Computed values

| compound | space group | case | method | remark | result | experimental value |
|---|---|---|---|---|---|---|
| Ru2PtNi | P3m1, no. 156 | - | SevenNet-0 (machine-learned potential) | - | formation energy 0.07 eV/atom | - |
| BaAl4 | I4/mmm, no. 139 | - | PBEsol | without LO-TO splitting | highest zone-center phonon frequency 339 cm-1 | - |
| tetragonal BaTiO3 | P4mm, no. 99 | - | PW91 | - | computed band gap 1.79 eV | band gap 3.2 eV |
| ordered TlCl0.5Br0.5 | Imma, no. 74 | - | PBEsol | - | formation energy -0.91 eV/atom | - |
| ordered Cd0.5Zn0.5Se | P6_3mc, no. 186 | +3% biaxial strain in the (0001) plane | PBEsol | - | hole mass (harmonic mean over directions) 0.213 m_e; energy relative to the unstrained cell 12.46 meV/atom; mean in-plane stress, positive in tension 2.695 GPa | - |
| Td-WTe2 | - | +1% uniaxial strain along [010] | PBE+D3(BJ) | - | lattice constant a 3.478 Å; lattice constant b 6.326 Å; lattice constant c 13.54 Å; density 9.791 g/cm³; mean distance to the nearest neighbour 2.746 Å; shortest distance from W to its first shell of neighbours 2.710 Å | WTe2 (orthorhombic Td, Pmn21): a = 6.282, b = 3.496 Å ((literature setting, quoted experimental lattice constant, on the paper's own axes); unstrained WTe2 (orthorhombic, Pmn21): density 9.43 g/cm³ (298 K) |
| C2Si | P3m1 | -2.4% biaxial strain in the (0001) plane | non-SCC DFTB (tight binding) | - | lowest optical phonon at the zone centre (negative if imaginary) 254.6 cm⁻¹ | - |
| ZrGeSi4N8 | Pm, no. 6 | +2% uniaxial strain along [001] | HSE06@PBE | - | computed smallest direct gap 3.901 eV | - |
| ordered Ge0.375Si0.625 | Cmm2, no. 35 | at 6 GPa | r2SCAN | without LO-TO splitting | highest zone-center phonon frequency 527 cm-1 | - |
| InAlO3 | R-3c | - | PBEsol | - | mean electron effective mass 0.28 m_e | - |
| ordered W0.75Mo0.25Te2 | P-6m2, no. 187 | +2.4% uniaxial strain along [11-20] | PBEsol | doubtful | hole mass (harmonic mean over directions) 1.308 m_e | - |
| TaC | P6_3mc, no. 186 | on the lattice of TaN | PBE | - | density of states within about 0.2 eV of the Fermi level 0.735 states/eV per atom; mean Fermi velocity 3.959 10⁵ m/s | - |